{"formula": "Ti2VC2", "sg": "Fddd", "xc": "r2SCAN", "volume [Å³ per atom]": 11.4}
{"formula": "K2NiRhO6", "sg": "C2/c", "xc": "r²SCAN+U", "volume [Å³ per atom]": 14.3}
{"formula": "LiNiSi2", "sg": "Cmcm", "xc": "PBE", "volume [Å³ per atom]": 13.1}
{"formula": "V2CP MAX phase", "sg": "P6_3/mmc", "xc": "PBE", "volume [Å³ per atom]": 11.1}
{"formula": "Th6Mn23", "sg": "Fm-3m", "xc": "r2SCAN", "volume [Å³ per atom]": 18.3, "measured": "volume = 16.93 Å³/atom (diffraction)"}
{"formula": "Na2TiO3", "sg": "Imm2", "xc": "r²SCAN+rVV10", "volume [Å³ per atom]": 11.4}
{"formula": "LiMn2AsO6", "sg": "P1", "xc": "r²SCAN+U", "volume [Å³ per atom]": 10.0}
{"formula": "TlRuBrF5", "sg": "P21/m", "xc": "r²SCAN+rVV10", "volume [Å³ per atom]": 17.0}